rVV10 run on rhombohedral molybdenum disulfide in R-3m, #166 finished: mean atomic volume = 20 Å^3/atom; vs measured: MoS2 (R3m): volume = 17.61 Å³/atom (diffraction)
PBEsol run on tetragonal UCo5Si3 in P4/mmm, #123, ε_biax = +2.25% in the (001) plane, all other strains zero finished: mean distance to the closest neighbouring atom = 2.399 Å, distance from silicon to the closest atom in its first coordination shell = 2.295 Å
PBEsol run on trigonal CsMnFeCl6 in P312, #149 (remark: not the ground state) finished: highest spin moment of any atom = 4.159 μ_B
r2SCAN run on hexagonal niobium monoselenide in P6_3/mmc, #194 finished: Debye temperature (elastic) = 409.0 K